crystal; space group; method; volume [Å³/atom]; lab value
CuAl2-type NiZr2; -; RPBE; 18.9; volume = 18.47 Å³/atom (diffraction)
cubic BaF2; -; revPBE; 21.1; volume = 19.86 Å³/atom (diffraction)
rocksalt CaTe; Fm-3m; PBE+D3; 31.1; volume = 31.93 Å³/atom (diffraction)
TlCr5Se8; C2/m; PBE0; 21.8; volume = 20.76 Å³/atom (diffraction)
hcp Y; P63/mmc; PBE0; 34.0; volume = 33.01 Å³/atom (diffraction)
ZnLa2BaO5; I4/mcm; r2SCAN+D3; 15.2; volume = 15.38 Å³/atom (diffraction)
chalcopyrite AlCuTe2; -; vdW-DF-cx; 27.2; -
CrOCl; Pmmn; r2SCAN; 16.5; -
Zn2MoO7Te; P2_1; LAK; 14.6; volume = 14.14 Å³/atom (293 K, diffraction)
Pt; Fm-3m; r2SCAN, at 300 K with vibrations; 15.4; volume = 15.08 Å³/atom (diffraction)
Ti6Na2O13; C2/m; r2SCAN+D3; 12.1; volume = 12.20 Å³/atom (diffraction)
TiAg2Cs2S4; P4_2/mcm; B3LYP; 30.8; volume = 27.35 Å³/atom (153 K, diffraction)